| Compound | Space group | Theory | Result | expt. |
|---|---|---|---|---|
| cubic ReBi<sub>3</sub>O<sub>8</sub> | I2<sub>1</sub>3 | HSE06 | calculated E<sub>g</sub> (direct) 3.90 eV; calculated band gap in the presence of spin-orbit coupling 3.80 eV; calculated smallest same-k valence-to-conduction gap with SOC 3.88 eV | - |
| Ba2La2Si4O13 | P-1 | r²SCAN | number of electrons in occupied 5p states per Ba atom 5.9; VBM-referenced center of mass of the occupied Ba 5p partial DOS -10.37 eV; number of electrons in occupied 5d states per La atom 1.1; VBM-referenced center of mass of the occupied La 5d partial DOS -2.46 eV; number of electrons in occupied 4f states per La atom 0.2; VBM-referenced center of mass of the occupied La 4f partial DOS -1.48 eV | - |
| monoclinic ThPbLi<sub>2</sub>Se<sub>4</sub> | P2/m | r²SCAN+rVV10 | closest Li–Se contact distance 2.81 Å; closest Th–Se contact distance 2.87 Å; closest Pb–Se contact distance 3.02 Å | - |
| orthorhombic SnGaIn<sub>5</sub> | Imma | r²SCAN | ε<sub>2</sub>^inter(3 eV) 5.3; ε<sub>2</sub>^inter(5 eV) 1.2 | - |
| rhombohedral Rh<sub>12</sub>BaB<sub>6</sub> | R-3m | r²SCAN | G-modulus 87.3 GPa; Young's modulus 231 GPa; Poisson's ratio σ 0.32; crystal density 9.80 g/cm3; inverse volume compressibility 215 GPa; universal anisotropy index A^U 0.33 | - |
| TiNbNiAu | P4mm | r²SCAN | reflectance (λ = 450 nm) 59 %; reflectance (λ = 550 nm) 58 %; reflectance (λ = 633 nm) 59 %; reflectance (λ = 650 nm) 59 % | - |
| hexagonal VTaGeC | P6<sub>3</sub>mc | r²SCAN | volume-normalised absorption cross-section of a small spherical particle in water over 400–700 nm 13 μm²/μm³; volume-normalised absorption cross-section of a small spherical particle in water over 700–1350 nm 4.9 μm²/μm³ | - |
| CsSi(P2O7)F | P21 | r²SCAN | closest P–O contact distance 1.48 Å; closest Si–F contact distance 1.67 Å; closest Cs–F contact distance 3.04 Å | - |
| orthorhombic CoFeB | Pnma | r²SCAN | fractional change in magnetic moment per fractional change in volume 0.76; inverse volume compressibility 244 GPa | - |
| triclinic Fe<sub>4</sub>LuRaO<sub>7</sub> | P1 | r²SCAN+U | ΔE<sub>f</sub> -2.2 eV/atom | - |
| Ba5In | P4/mmm | r²SCAN | number of electrons in occupied 5p states per Ba atom 6.0; barium 5p band centre (filled states only, Fermi level at zero) -14.74 eV; number of electrons in occupied 5s states per In atom 1.7; indium 5s band centre (filled states only, Fermi level at zero) -5.01 eV; number of electrons in occupied 5p states per In atom 2.9; indium 5p band centre (filled states only, Fermi level at zero) -0.98 eV | - |
| Ge-III | - | r²SCAN | average electron effective mass 0.12 mₑ | Ge (Fd-3m): electron mass 1.64 m_e (heavy electrons (larger of two masses)) |
| monoclinic PtCu<sub>4</sub>O<sub>5</sub> | P2/m | r²SCAN | closest Cu–O contact distance 1.93 Å; closest Pt–O contact distance 2.02 Å | - |
| tetragonal SnPdPt<sub>2</sub> | P4/mmm | r²SCAN | number of electrons in occupied 5p states per Sn atom 2.4; tin 5p band centre (filled states only, Fermi level at zero) -5.07 eV | - |
| orthorhombic Tl<sub>2</sub>Cd<sub>2</sub>S<sub>3</sub>O<sub>12</sub> | P2<sub>1</sub>2<sub>1</sub>2<sub>1</sub> | r²SCAN | V/N 15 Å³ per atom | volume 14.63 Å³/atom (85 K, diffraction) |
| rhombohedral Mn<sub>3</sub>Y<sub>3</sub>S<sub>8</sub> | R-3m | r²SCAN | ⟨V<sub>Bader</sub>⟩(Y) 14.1 Å³; ⟨V<sub>Bader</sub>⟩(Mn) 13.6 Å³; ⟨V<sub>Bader</sub>⟩(S) 29.9 Å³ | - |